DFT results

- BaInP (space group I41md), at 3 GPa: PET-OMAD-S (machine-learned potential) atomic volume 27.0 A^3/atom
- W3P (space group I-42m): r²SCAN atomic volume 14.5 A^3/atom
- zinc-blende cadmium sulfide, biaxially strained by -1.5% in the (001) plane, cell otherwise fixed: PBE energy difference ΔE with respect to the unstrained lattice 5.111 meV atom⁻¹, half-trace of the in-plane stress tensor (compression negative) -1.833 GPa
- BaCuGaP2 (space group I-4m2): PET-OMat-S (machine-learned potential) ΔEf -0.58 eV/atom
- HfO2 (hafnium oxide) (space group P-3m1): PBEsol (remark: doubtful: it includes the strain energy of another functional's geometry) ΔEf -3.50 eV/atom [experimental value: HfO2 (phase not stated): formation enthalpy = -1113 kJ/mol (298 K)]
- AgCu3O2 (space group R-3m): SevenNet-l3i5 (machine-learned potential) (remark: doubtful: it relaxed to a cell whose proportions differ from the given one's by over 8%; without LO-TO splitting) maximum zone-center phonon frequency (no LO-TO splitting) 599 cm⁻¹
- 2H-molybdenum ditelluride (space group P6_3/mmc), biaxially strained by +1.5% in the (0001) plane, cell otherwise fixed: GLLB-SC hole eff. mass (directional harmonic avg.) 1.363 m₀
- SrZn2Ge2 (space group I4/mmm), +2% (001) biaxial strain: PBE atomic volume 21.5 A^3/atom
- ordered Ta0.25Nb0.75N (space group Pmm2): GW (G0W0@PBE) calculated bandgap energy 0.68 eV
- K4ZnP2 (space group C222_1), +1.5% (001) biaxial strain: RPBE calculated bandgap energy 1.29 eV
- TaZr2N3 (space group I4/mmm), +4.5% axial strain along [100] at fixed cross-section: r²SCAN+rVV10 DOS near EF (about ±0.2 eV) 0.385 states/eV per atom
- RhCuAl (space group P3m1): PET-OMat-S (machine-learned potential) (remark: without LO-TO splitting) maximum zone-center phonon frequency (no LO-TO splitting) 355 cm⁻¹
- beta-quartz silica: SevenNet-l3i5 (machine-learned potential) energy per atom referenced to the P43212 structure 1.36 meV atom⁻¹
- hexagonal close-packed lithium, +1% [11-20] uniaxial strain: MEAM (force field) wavenumber of the lowest-lying optical phonon at the Brillouin zone centre (negative if imaginary) 124.5 cm⁻¹
- ordered MgS0.5Se0.5 (space group R3m): MACE-MPA-0 (machine-learned potential) atomic volume 25.2 A^3/atom
- GaVS4 (space group Cmmm), under 3 GPa: PBEsol atomic volume 17.7 A^3/atom
- PtCuAl (space group Imma): PET-OMat-S (machine-learned potential) Hill shear modulus 52.14 GPa, Hill-averaged Young's modulus 140.5 GPa, polycrystalline Poisson's ratio ν (Hill average) 0.347, speed of sound (longitudinal, polycrystalline) 4.583 km s⁻¹, shear sound speed (polycrystalline) 2.216 km s⁻¹, elastic Debye temperature θD 301.4 K
- MnCoPdNi (space group Pmmm): PBE+D2 total magnetic moment per atom 1.53 μB per atom
- WNbS4 (space group P-6m2): PBE+D3(BJ) atomic volume 18.0 A^3/atom
- CuAu-I ordered In0.5Ga0.5As (space group P-4m2): PBE density 5.213 g/cm^3, mean NN distance 2.556 Å, lattice parameter a 4.216 Å, unit-cell parameter c 5.993 Å, shortest Ga nearest-neighbor distance 2.525 Å
- Pb2TiSnO6 (space group P4/mmm): HSE06 calculated bandgap energy 3.00 eV
- Si5CGe4 (space group R3m): PBEsol atomic volume 19.0 A^3/atom
- ordered Ge0.75Si0.25O2 (space group P2/m), +1% (100) biaxial strain: PW91 electron effective mass 0.25 m₀
- ZrI4 (space group P-43m), -1% biaxial strain in the (001) plane: LDA atomic volume 41.4 A^3/atom
- Zr4Ni4GeSi3 (space group Pm), on the lattice of Ti4Ni4GeSi3: WC DOS near EF (about ±0.4 eV) 0.422 states/eV per atom
- Ge2SbAlS5 (space group P3m1): rev-vdW-DF2 hole eff. mass (directional harmonic avg.) 0.918 m₀
- ZrMoN2 (space group P-3m1): LDA (VWN) DOS near EF (about ±0.2 eV) 0.315 states/eV per atom, average electron speed at the Fermi level 3.635 10⁵ m/s
- Mn (manganese) (space group Im-3m): optB88-vdW (remark: not the ground state) calculated bandgap energy 0.00 eV [experimental value: Mn (P4132): band gap = 0 eV (a metal, no gap)]
- Ag3Zn3SnGe (space group Pm), using the Pd3Zn3SnGe cell parameters: PBEsol DOS near EF (about ±0.2 eV) 0.305 states/eV per atom
- Hf3ZrO8 (space group P1): LDA+U hole eff. mass (directional harmonic avg.) 2.268 m₀
- Fe2Pt3Pd3 (space group P4mm): MACE-MPA-0 (machine-learned potential) ΔEf -0.16 eV/atom
- Ga4NAs3 (space group Cmmm), at 12 GPa: PBE DOS near EF (about ±0.2 eV) 0.337 states/eV per atom